Computed values

[DFT (PBEsol)] Sn3Si5 (space group P-43m): electron effective mass = 0.17 m0
[DFT (PBEsol)] Al1 As4 Ga3 (space group Pm, No. 6): density ρ = 4.885 g cm⁻³, mean distance to the closest neighbouring atom = 2.451 angstrom, cell parameter a = 6.585 angstrom, cell parameter along the b axis = 3.996 angstrom, c-axis lattice parameter = 6.921 angstrom, lattice angle β of the conventional cell = 90.02 °
[DFT (LDA)] Al4Te2SeS, sheet (remark: doubtful): E_vac − E_CBM = 4.05 eV
[DFT (PBE)] Ca2 Mo1 O8 W1 (space group I4̄, No. 82): ΔEf = -2.60 eV/atom
[DFT (PBEsol)] Zr4PtZn (space group C2/m), (100) surface, 21.7 Å film: workfunction = 4.13 eV
[DFT (PBEsol)] NaNbO3 (space group R3c), (11-20) surface, 5.4 Å film (remark: doubtful: it includes the strain energy of another functional's geometry): surface formation energy = 0.87 J m⁻²
[DFT (r2SCAN)] w-BN: cell parameter a = 2.544 angstrom, c-axis lattice parameter = 4.208 angstrom, density ρ = 3.495 g cm⁻³, mean distance to the closest neighbouring atom = 1.561 angstrom, minimum interatomic distance = 1.561 angstrom; vs experiment: a = 2.549, c = 4.223 Å (X-ray diffraction), density = 3.48 g/cm³ (wurtzite, 300 K)
[DFT (r2SCAN)] Co1 Fe1, (001) slab, roughly 8 Å in thickness, corresponding to a {110} face of the cubic parent: workfunction = 5.01 eV
[DFT (PBEsol)] Na1 Pd10 Y1 (space group P6/mmm, No. 191), V(Pd)× defect (12-fold site), 36-atom simulation cell, with respect to the elemental phases: formation enthalpy = 1.08 eV
[PET-OMat-S+D3(BJ) (machine-learned potential)] Bi1 In1 Se3 (space group C2/m, No. 12), freestanding sheet, 1 ML: ΔEf = -0.38 eV/atom
[r2SCAN+rVV10] HfTiN2 (space group P4/mmm), (110) surface, 8.8 Å film (remark: doubtful: it includes the strain energy of another functional's geometry): surface formation energy = 1.88 J m⁻²
[DFT (PBE)] GaAl3PAs3 (space group Cm), (010) surface, 10.0 Å film: mean distance to the closest neighbouring atom = 2.414 angstrom, separation of the film's two opposite outermost atomic planes = 8.566 angstrom, minimum interatomic distance = 2.338 angstrom
[vdW-DF] Mg1 O4 Sn3 (space group Amm2, No. 38): calculated VBM–CBM gap = 1.04 eV
[HSE06@PBE] beta-ZrNCl, Br(Cl) defect, 1/8 substitution: calculated widest band gap in the vicinity of the Fermi level = 2.944 eV, calculated occupied-unoccupied gap = 2.944 eV; vs experiment: undoped ZrNCl (R-3m): band gap = 2.5 eV
[PBE+D3(BJ)] Mo4 S1 Se3 Te4 (space group P3m1, No. 156), I(Te) defect (site 3 of 4), 1/12 substitution (remark: doubtful): net μ_spin per cell = 0.165 μ_B, largest on-site spin moment = 0.030 μ_B
[DFT (PBEsol)] Cd2SeS (space group P-4m2), neutral Cd vacancy (next to 4 Se), 24-atom cell, from the pure elements (remark: doubtful): formation enthalpy = 3.34 eV
[DFT (LDA)] C1 Nb1 (space group F4̄3m, No. 216), Hᵢ× defect, C-rich limit, 32-atom supercell (remark: doubtful: it includes the strain energy of another functional's geometry): formation enthalpy = -0.44 eV
[DFT (LDA)] Pt1 S4 Sn1 (space group P2/m, No. 10): electron effective mass = 0.46 m0
[DFT (PBE)] Ni2GeSi, (100) film, about 9 Å thick: density of states within about 0.2 eV of the Fermi energy = 0.379 states/eV per atom
[PET-MAD-S 1.6+D3(BJ) (machine-learned potential)] Nb1 O5 V1 (space group Pmn2₁, No. 31): cell volume per atom = 13.0 A^3/atom
[DFT (PBE)] Zr2Ta5C7 (space group C2/m): density of states within about 0.4 eV of the Fermi energy = 0.292 states/eV per atom
[PBE0@PBE] O4 Si1 Sn1 (space group Cmmm, No. 65): calculated VBM–CBM gap = 4.85 eV
[r2SCAN+rVV10] O4 Sn1 Zr1 (space group P3̄m1, No. 164), P(O) defect (next to 3 Sn), 1/16 substitution: net μ_spin per cell = 1 μ_B, largest on-site spin moment = 0.298 μ_B
[MS2] 2H β-GaSe: calculated minimum vertical band gap = 1.322 eV; vs experiment: smallest direct gap = 1.97 eV (powder, diffuse reflectance)
[DFT (PBE)] Cs2Na2TeS (space group P4mm): calculated widest band gap in the vicinity of the Fermi level = 2.052 eV, calculated occupied-unoccupied gap = 2.052 eV
[DFT (PBEsol)] Al1 Cu1 Ni1 (space group Imm2, No. 44) (remark: doubtful: it includes the strain energy of another functional's geometry): ΔEf = -0.35 eV/atom
[DFT (PBE)] Al6 Ba1 Hf1 Ni4 (space group P6/mmm, No. 191), Pt(Ni) defect (site 1 of 2), 1/12 substitution: density of states within about 0.4 eV of the Fermi energy = 0.583 states/eV per atom
[DFT (LDA)] Mo1 S1 Te1, freestanding sheet (remark: doubtful): E_vac − E_CBM = 4.99 eV
[DFT (PBEsol)] rock-salt AgCl(0 0 1) surface, 14.0 Å thick layer: calculated minimum vertical band gap = 2.191 eV; vs experiment: bulk AgCl (Fm-3m): smallest direct gap = 5.15 eV
[DFT (LDA)] Pb1 S1 Se1 Zn1 (space group P3m1, No. 156), Sb(Pb) defect (4-fold site), 1/8 substitution (remark: doubtful: the moment doesn't fit the electron count, so bands are partly filled on this k-mesh): net μ_spin per cell = 0.502 μ_B, largest on-site spin moment = 0.086 μ_B
[PET-OMAD-S (machine-learned potential)] Ag1 Au1 Bi2 Sr2(112̄0) surface (space group P6̄m2, No. 187), 9.8 Å thick layer: surface formation energy = 0.67 J m⁻²
[SevenNet-l3i5 (machine-learned potential)] Al5 Ni2 (space group P6₃/mmc, No. 194): single-crystal elastic constant C44 = 41.62 GPa, Poisson's ratio from the Hill-averaged bulk and shear moduli = 0.352